Computed values

AM05 gives a (010) slab of orthorhombic Ge3 Pb1 Si2 [Imm2] (film thickness 6.1 Å) a work function of 4.6 eV. r²SCAN predicts that InGaNAs [P3m1] has a volume of 19 Å³ per atom. MS2 gives Ag2F [P-3m1] a density of states within about 0.2 eV of the Fermi level of 0.115 states/eV per atom. PBEsol gives a neutral Ti vacancy defect in trigonal Os1 P1 Ti1 [P31m] (simulation box of 27 atoms) a mean outward shift of the defect site's first shell of neighbours of 0.008 Å and a largest shift of a host atom of 0.514 Å. HSE06 predicts that a (110) slab of cubic aluminum antimonide (film thickness 13.1 Å) has an ionization potential of 5.3 eV. In the lab, it shows an ionisation energy of 5.22 eV ((110) face). HSE06@PBE gives β-silicon nitride a theoretical band gap of 5.7 eV. In experiments on Si3N4 (amorphous), the band gap is 5.0 eV (stoichiometric). PBE predicts that hexagonal Al2 Ga1 N3 [P6_3mc] has a lattice constant a of 3.159 Å and a lattice constant c of 15.32 Å. optB86b-vdW predicts that an atomically thin sheet of rhombohedral Bi1 In1 Se2 Te1 [R3m] (layer count 2) has a cleavage energy of 0.4 J/m². HSEsol gives a Bi atom occupying a Ge lattice site in orthorhombic ordered Ge0.5Si0.5O2 [Cmmm] (1 out of 4) a theoretical gap between filled and empty levels of 0.000 eV. PBE predicts that a (001) slab of rock-salt barium sulfide (film thickness 9.6 Å) has a theoretical smallest direct gap of 2.213 eV. In experiments on bulk BaS (NaCl structure, Fm-3m), the smallest direct gap is 3.94 eV (2 K, at X). PET-OMat-S+D3(BJ) (machine-learned potential) predicts that B substituting for Si (site 3 of 4) in SiO2 [P1] (1 in 8) has a substitution energy of 3.8 eV. PBE gives a Sn atom occupying a Sc lattice site in thortveitite (scandium disilicate) (1 out of 10) a lattice constant a of 6.594 Å, a lattice constant b of 8.609 Å, a lattice constant c of 4.730 Å, a mean distance from the doped site to its 6 nearest neighbours of 2.266 Å and a change in volume per atom of 1.029 %. PBE gives a (010) slab of orthorhombic palladium disulfide (film thickness 5.6 Å) (remark: doubtful: it includes the strain energy of another functional's geometry) a surface energy of 0.3 J/m². HSE06@PBE predicts that a (010) slab of orthorhombic zinc monoantimonide (film thickness 11.7 Å) has an electron affinity of 3.9 eV. MACE-MPA-0+D3(BJ) (machine-learned potential) gives a (11-20) slab of trigonal Al2 Ga1 Sb3 [P3m1] (film thickness 4.4 Å) a surface energy of 0.6 J/m². PBE gives a neutral O interstitial defect in monoclinic Si5 Sn1 [P2/m] (simulation box of 24 atoms) a net spin moment of the cell of 0.001 μB and a largest spin moment on one atom of 0.000 μB.